Benchmark for Mg3FeAl9Si5 (P-62m)

Lattice constant a. Calculations give 6.632 Å with GGA-PBE and 6.589 Å with r²SCAN. In the lab it is 6.64 Å (diffraction).

Volume. Calculations give 16.64 Å³/atom with GGA-PBE and 16.37 Å³/atom with r²SCAN. In the lab it is 16.80 Å³/atom (diffraction).

Lattice constant c. Calculations give 7.863 Å with GGA-PBE and 7.832 Å with r²SCAN. In the lab it is 7.92 Å (diffraction).